Computed values

compound & space group & system & functional & remark & result & experimental value \\
\hline
Mo1 S8 W3 & Imm2, No. 44 & - & HSE06@PBE & doubtful: the step to a band edge, which was taken from another method's bands, may not hold here & computed largest energy gap near the Fermi level 1.351 eV; computed HOMO-LUMO energy gap ΔE$_{HL}$ 1.351 eV & Mo0.25W0.75S2 (alloy, P63/mmc): optical gap = 1.9 eV (1 layer, reflectance contrast at room temperature) \\
rock-salt LiCl & Fm-3m & (110) surface, 20.0 Å film & RPBE & - & IP 6.75 eV & - \\
C1 Nb2(10-10) slab & P-3m1, No. 164 & thickness t = 16.3 Å & GGA-PBE & - & γ$_{surf}$ 3.04 J m⁻² & - \\
Hf1 Nb2(11-20) slab & P-3m1, No. 164 & thickness t = 9.4 Å & GGA-PBEsol & - & workfunction 4.50 eV & - \\
4H-PbI$_2$ & - & sheet, 1L nanosheet & r²SCAN+D3(BJ) & - & cleaving energy 0.16 J m⁻² & - \\
Ge1 O8 Si1 Th2 & I-4m2, No. 119 & neutral silicon vacancy defect, 48-atom cell, chemical potentials of the pure elements & r²SCAN+D3(BJ) & - & ΔE$_f$ 16.40 eV & - \\
Mg & Fm-3m & (311) surface, 8.1 Å film & GGA-PBEsol & - & γ$_{surf}$ 0.78 J m⁻² & Mg (P63/mmc): mean surface energy = 0.79 J/m² \\
C2 Nb1 Si1 & R3m, No. 160 & neutral niobium on the silicon site, supercell of 28 atoms & GGA-PBE & - & mean outward displacement of first-shell atoms from the defect site 0.143 Å; displacement d$_{max}$ of the most displaced host atom 0.185 Å & - \\
Li2O & R-3m & Zn substituting for Li, under +1.6% of biaxial strain in the (111) plane, 1 in 16 & r²SCAN+D3(BJ) & doubtful: it includes the strain energy of another functional's geometry & energy of substitution 4.49 eV & - \\
Al2 As1 Ga2 N2 P1 & P2, No. 3 & neutral interstitial oxygen, supercell of 32 atoms & r²SCAN & doubtful & DOS within ~0.4 eV of E$_F$ 0.076 states/eV per atom & - \\
Ga1 In1 N3 Y1 & Cc, No. 9 & - & GGA-PBE & - & effective mass of electrons 0.33 m₀ & - \\
C4 Hf3 Ti1(110) slab & P4/mmm, No. 123 & thickness t = 6.8 Å & GGA-PBEsol & - & workfunction 4.06 eV & - \\